With HSE06, we obtain for SrNb2O6 (P-31m) (-0.8% biaxial strain in the (0001) plane) a lattice constant a of 5.249 Å, a lattice constant c of 5.380 Å, a density of 4.778 g/cm³, a mean distance to the nearest neighbour of 2.036 Å, a shortest distance from Nb to its first shell of neighbours of 1.971 Å and a longest distance from Nb to its first shell of neighbours of 1.971 Å. As measured, unstrained SrNb2O6 (monoclinic, P21/c) has a density of 5.11 g/cm³ (298 K).
With rev-vdW-DF2, we obtain for TaMoS2Te2 (P3m1) a volume of 21.8 Å³ per atom.
Calculations on Pb2Zn2SeTe3 (P3m1) with rev-vdW-DF2 yield a mean electron effective mass of 0.10 electron masses.
With WC, we obtain for NbTe (P6<sub>3</sub>/mmc) a theoretical band gap of 0.00 eV.
With HSE06, we obtain for Sc2SnO (P63/mmc) a density of states within about 0.2 eV of the Fermi level of 0.374 states/eV per atom.
Calculations on palmierite-type Ba<sub>3</sub>Nb<sub>2</sub>O<sub>8</sub> (at 1.5 GPa) with HSE06 yield a volume of 17.1 Å³ per atom. Experiment gives Ba3Nb2O8 (R-3m) at ambient pressure a volume of 17.29 Å³/atom (diffraction).
Calculations on HfBi<sub>2</sub>Sb (Cmc2<sub>1</sub>) with r²SCAN yield a volume of 26.8 Å³ per atom.
Calculations on FeCu4S5 (I-4) with MACE-MPA-0 (machine-learned potential) yield a lowest optical phonon at the zone centre (negative if imaginary) of 79.22 cm⁻¹.